Within ωB97X, a neutral H vacancy in KH2N (space group P21212) (32-atom cell) is found to have a calculated widest gap near the Fermi level of 7.820 eV, a calculated gap between filled and empty levels of 7.820 eV, a net spin moment of the cell of 1 μB and a largest spin moment on one atom of 0.620 μB.
Within HISS, the (010) surface of Ag2CdSiSSe3 (space group Cm) (8.2 Å film) is found to have an ionization energy of 6.66 eV.
Within HSE06, AlN (space group Fm3̄m) is found to have a volume of 8.2 Å³/atom. Experimentally, AlN (P63mc) has a volume of 10.43 Å³/atom (diffraction).
Within mBEEF, neutral interstitial Co (Coᵢ) in Ga₃Co₂Sr (space group Cmcm) (periodic cell with 24 atoms) is found to have a density of states within about 0.4 eV of the Fermi level of 0.509 states/eV per atom, a spin polarisation near the Fermi level of -13.94 %, a net spin moment of the cell of 7.897 μB and a largest spin moment on one atom of 1.703 μB.
MnCr₂V (space group F4̄3m) was studied in PBEsol+DMFT, where its largest lasting moment of a d shell in the paramagnet equals 0.479 μB and its largest instantaneous moment of a d shell equals 2.151 μB.
CuMoTi₆ (space group I4/mmm) was studied in r²SCAN+SOC (remark: doubtful: it includes the strain energy of another functional's geometry), where its formation energy equals -0.04 eV/atom.
Zn₂Cu₂Au₂Pd (space group C2/m) was studied in HSE06, where its density of states within about 0.4 eV of the Fermi level equals 0.244 states/eV per atom.
Within r2SCAN, the MoTi₃Si₄(110) surface (space group Cmc2₁) (film thickness 11.7 Å) is found to have a density of states within about 0.2 eV of the Fermi level of 0.625 states/eV per atom.
The (100) surface of TiPd3 (space group I4/mmm) (9.7 Å film) was studied in r²SCAN+rVV10, where its calculated band gap equals 0.00 eV.
B on the Se site (B_Se) in beta-GaSe (space group P6₃/mmc) (site fraction 1/16) was studied in LDA (remark: doubtful: it includes the strain energy of another functional's geometry), where its substitution energy equals 4.27 eV.
Within rVV10, MnPbBr₄ (space group P2/m) (remark: doubtful) is found to have a mean electron effective mass of 2.06 m_e.
Bi₂CaO₆ (space group P3̄1m) was studied in r2SCAN, where its mean electron effective mass equals 0.37 m_e.
Within HSE06, the Ti₄CN₃(110) surface (space group P2/c) (film thickness 7.6 Å) is found to have a calculated band gap of 0.00 eV.
CoV₁₅ (space group Cmmm) was studied in SOGGA, where its density of states within about 0.4 eV of the Fermi level equals 1.452 states/eV per atom.
The (11-20) surface of InAl3P2Sb2 (space group P3m1) (4.2 Å film) was studied in r2SCAN, where its electron affinity equals 3.64 eV.
the Ga₂PdRu(110) surface (space group Fm3̄m) (film thickness 8.5 Å) was studied in LDA (remark: doubtful: it includes the strain energy of another functional's geometry), where its surface energy equals 1.54 J/m2.
BaLi₂SiSSe₃ (space group Cm) was studied in HSE06, where its hole mass (harmonic mean over directions) equals 0.699 m_e.
A neutral As-on-In antisite defect (As_In) (site 3 of 4) in In₈P₇As (space group Pmmm) (periodic cell with 32 atoms) was studied in HSE06, where its density of states within about 0.4 eV of the Fermi level equals 0.352 states/eV per atom.
Within HSE06, Ni₂Fe₃ (space group Pmna) (remark: doubtful: the cells may be in different spin or electronic states, so their differences needn't come from the stated change) is found to have a net magnetic moment of 2.03 μB/atom. In the lab, Fe0.6Ni0.4 (alloy, Fm-3m) shows a saturation moment per atom of 1.78 μB (magnetisation).
A neutral N vacancy (V_N) (5-fold site) in Hf₄N₅ (space group I4/m) (periodic cell with 36 atoms) was studied in r2SCAN, where its density of states within about 0.4 eV of the Fermi level equals 0.203 states/eV per atom.
An ultrathin sheet of CrTe₂I (space group C2/m) (N = 2 layers) was studied in r²SCAN+rVV10, where its calculated band gap equals 0.81 eV.
Within HSE06, the RuMgO₄(001) surface (space group P2/c) (film thickness 5.0 Å) is found to have a calculated band gap of 1.31 eV.
Mg on the Hf site (Mg_Hf) in cotunnite HfO₂ (space group Pnma) (site fraction 1/8) was studied in OFR2, where its net spin moment of the cell equals 2 μB and its largest spin moment on one atom equals 0.472 μB.
Within mBEEF, ZnMgSiO₄ (space group P2/m) (remark: doubtful) is found to have a hole mass (harmonic mean over directions) of 2.587 m_e.